DFT results

When CuInSSe in I2<sub>1</sub>2<sub>1</sub>2<sub>1</sub> (-1.5% [001] uniaxial strain) is calculated with HSE06, the computed direct band gap is 1.046 eV, the strain energy per atom is 0.694 meV atom⁻¹ and the σ (uniaxial, tension positive) is -0.639 GPa. Experimentally, unstrained CuInSSe (alloy, I-42d) has a band gap of 1.2 eV.
When AlB<sub>6</sub>N<sub>4</sub>P<sub>3</sub> in R3m ((0001) biaxial strain, ε = +1.5%) is calculated with GFN1-xTB (tight binding) (remark: doubtful: the gap is so narrow that the bands may be crossed or inverted), the computed direct band gap is 0.132 eV.
We ran r²SCAN+rVV10 on Ag<sub>2</sub>ZnSiTe<sub>4</sub> in I-4 and found that its effective mass of electrons is 0.12 m₀.
When Ge<sub>2</sub>N<sub>2</sub>O in Cmc2<sub>1</sub> (+3% [010] uniaxial strain) is calculated with MACE-MPA-0 (machine-learned potential), the cell volume per atom is 14.4 Å³ per atom. In experiments on unstrained Ge2N2O (Cmc21), the volume is 13.68 Å³/atom (diffraction).
We ran MACE-MPA-0 (machine-learned potential) on W2AgCuAl8 in P312 and found that its cell volume per atom is 15.2 Å³ per atom.
We ran LDA on In<sub>5</sub>GaP<sub>4</sub>Sb<sub>2</sub> in P3m1 (remark: doubtful: it includes the strain energy of another functional's geometry) and found that its enthalpy of formation is -0.11 eV/atom.
We ran r2SCAN on CsIS3 in R3m and found that its computed bandgap energy is 0.95 eV.
When NaLaIn2I6 in R3 is calculated with PET-OMAD-S (machine-learned potential), the enthalpy of formation is -1.07 eV/atom.